Calculated properties

DFT (PBEsol) run on NiPtGeSi in Pmn21, (100)-oriented surface, slab thickness = 5.3 Å finished: electronic DOS in a window of about ±0.2 eV centered on the Fermi energy = 0.506 states/eV per atom
r2SCAN+rVV10 run on SnPbGe2Se4 in Pm, neutral germanium vacancy defect (v_Ge) (site 1 of 2), supercell size: 32 atoms, reference: pure elements (remark: doubtful: it includes the strain energy of another functional's geometry) finished: E_f = 1.6 eV
PBE+D3(BJ) run on WSSe in Cm, sheet, 2 layers (remark: doubtful) finished: IP = 4.4 eV
DFT (PBEsol) run on InGaAlP3 in P3m1, Hg substituting for Al (site 1 of 2), 1 in 6 finished: calculated largest energy gap near the Fermi level = 0.848 eV, calculated electronic gap between occupied and empty levels = 0.000 eV
DFT (PBEsol) run on CaWO4 in I41/a finished: B0 = 82 GPa [experimental value: bulk modulus = 74 GPa (scheelite, powder, ADXRD in diamond-anvil cell)]
DFT (PBE) run on ScAl2Ga3As6 in P31m finished: hole eff. mass (directional harmonic avg.) = 0.251 m₀, E_mix (ref. AlGaAs2 and ScGaAs2, both P3m1) = 7.321 meV atom⁻¹
PET-OMat-S (machine-learned potential) run on Ti5S8 in C2/m, nitrogen at the sulfur position (N_S) (site 2 of 3), sublattice concentration 1/16 finished: substitution energy = 0.7 eV
DFT (PBE) run on BaEuO2 in P4/mmm finished: B0 = 78 GPa